DFT results

DFT (r2SCAN) run on YScB4 (10-13) surface (space group P6/mmm) finished: work function φ = 3.07 eV
DFT (r2SCAN) run on manganese(II) orthosilicate (space group I-42d) finished: mean atomic volume = 12.2 Å^3/atom; vs measured: Mn2SiO4 (Pnma): volume 11.62 Å³/atom (diffraction)
DFT (r2SCAN) run on Ac5Ir2O12 (space group C2/m) finished: calculated E_gap = 0.29 eV
DFT (r2SCAN) run on Ti3WN4 (space group Pm-3m) finished: ΔE_f = -1.45 eV per atom
hybrid DFT (HSE06) run on chalcopyrite silver aluminium sulfide finished: calculated minimum vertical gap between the valence and conduction bands = 3.19 eV; vs measured: band gap 3.13 eV (single crystal, room-temperature gap)
DD-RSH-CAM with spin-orbit coupling run on YMoN3 (space group C2/c) finished: calculated E_gap = 3.26 eV
DFT (r2SCAN) run on SrGaSbO5 (space group C2/c) finished: ΔE_f = -2.27 eV per atom
r2SCAN+U run on GaMoO3 (space group C2/c) (remark: without scattering by spins) finished: a-axis lattice thermal conductivity κ_lat at room temperature (r2SCAN+U, phonon BTE) = 15.07 W/(m K), b-axis κ_L at room temperature from the phonon BTE with r2SCAN+U = 11.83 W/(m K), c-axis lattice thermal conductivity at room temperature from the Boltzmann transport equation with r2SCAN+U = 17.41 W/(m K), lattice thermal conductivity along the most conductive direction at room temperature (BTE, r2SCAN+U) = 17.46 W/(m K), average lattice thermal conductivity of the isotopically pure crystal at room temperature (BTE, r2SCAN+U) = 14.72 W/(m K)
r2SCAN+rVV10 run on Zn2GeSe4 (space group I-42m) finished: calculated E_gap = 1.99 eV
r2SCAN+rVV10 run on PdS2Cl6 (space group P-1), (001) surface finished: IP = 6.04 eV
DFT (r2SCAN) run on ZrMoN (space group P4/nmm) finished: line resistivity at 8 nm linewidth and 300 K (square cross-section, r2SCAN) = 36.4 μΩ cm
GW (G₀W₀@r2SCAN) run on ordered Mg0.2Zn0.8Te (space group P3m1), start: r²SCAN finished: calculated E_gap = 2.49 eV